Computed values

Compound  Space group  Case  Functional  Result  lab value
Hf7Mo  I4/mmm  -  DFT (r2SCAN)  density of states within about 0.2 eV of the Fermi level 1.451 states/eV per atom  -
monoclinic Al$_5$Rh$_2$Ti  Cm, monoclinic  under uniaxial strain of +0.8% in the [001] direction  r2SCAN+D3(BJ)  density of states within about 0.2 eV of the Fermi level 0.476 states/eV per atom; energy relative to the unstrained cell 0.517 meV/atom; uniaxial stress, positive in tension 1.372 GPa  -
hexagonal SnPt$_2$Y  P6$_3$/mmc, hexagonal  -  DFT (LDA)  density of states within about 0.2 eV of the Fermi level 0.444 states/eV per atom  -
CuCrTe2  R-3m  -  TM  density of states within about 0.2 eV of the Fermi level 0.111 states/eV per atom; spin polarisation near the Fermi level 78.99 %; largest spin moment on one atom 3.011 μB  -
hexagonal AlMn$_3$  P6$_3$/mmc, hexagonal  in the Mn$_3$Ga lattice  DFT-PBEsol  density of states within about 0.2 eV of the Fermi level 1.561 states/eV per atom; spin polarisation near the Fermi level 55.23 %; largest spin moment on one atom 1.009 μB; magnetocrystalline anisotropy (positive for an easy axis) -0.167 meV/atom; magnetocrystalline anisotropy per volume (positive for an easy axis) -2.357 MJ/m³; orbital moment of the most magnetic element -0.002 μB  -
Pb2RuTaO6  P4/mmm  -1% biaxial strain in the (110) plane  AM05  density of states within about 0.2 eV of the Fermi level 0.379 states/eV per atom; spin polarisation near the Fermi level -19.59 %; largest spin moment on one atom 0.495 μB  -
YAg2Si2  I4/mmm  -  WC  density of states within about 0.2 eV of the Fermi level 0.214 states/eV per atom  -
tetragonal AgNiSc$_2$  P4/mmm, tetragonal  -  vdW-DF-cx  density of states within about 0.2 eV of the Fermi level 0.733 states/eV per atom; mean Fermi velocity 4.834 10⁵ m/s  -
UAu2  Cmcm  -  rVV10  density of states within about 0.2 eV of the Fermi level 1.993 states/eV per atom; spin polarisation near the Fermi level 66.12 %; largest spin moment on one atom 2.221 μB  UAu2 (P6/mmm): ordered moment = 1 μB (for U, 2 K, magnetometry and neutron diffraction)
hexagonal Pd$_6$NbTa  P-6m2, hexagonal  +2% biaxial strain in (11-20), no Poisson relaxation  WC  density of states within about 0.2 eV of the Fermi level 0.530 states/eV per atom  -
trigonal Ge$_3$SSe$_3$Te$_2$  P3m1, trigonal  -3.6% biaxial strain in (0001), no Poisson relaxation  optB88-vdW  density of states within about 0.2 eV of the Fermi level 0.479 states/eV per atom  -
tetragonal WC  P4/nmm, tetragonal  +2.25% biaxial strain in (100), no Poisson relaxation  DFT-PBEsol  density of states within about 0.2 eV of the Fermi level 0.490 states/eV per atom; mean Fermi velocity 7.064 10⁵ m/s; energy relative to the unstrained cell 25.56 meV/atom; mean in-plane stress, positive in tension 16.80 GPa  -
monoclinic TlNiSe  C2/m, monoclinic  -  vdW-DF-cx  density of states within about 0.2 eV of the Fermi level 0.319 states/eV per atom  -
tetragonal Cu$_3$Ti$_2$  I4/mmm, tetragonal  -  mBEEF  density of states within about 0.2 eV of the Fermi level 0.548 states/eV per atom; spin polarisation near the Fermi level -18.32 %; largest spin moment on one atom 0.479 μB  -
tetragonal Al$_4$NiY$_2$Ge$_2$  I4/mmm, tetragonal  under biaxial strain of -3.6% in the (110) plane  MS-B86bl  density of states within about 0.2 eV of the Fermi level 0.344 states/eV per atom  -
cubic MgNiAs  F-43m, cubic  in the NiZnAs lattice  WC  density of states within about 0.2 eV of the Fermi level 0.489 states/eV per atom; mean Fermi velocity 6.142 10⁵ m/s; largest spin moment on one atom 0.000 μB  -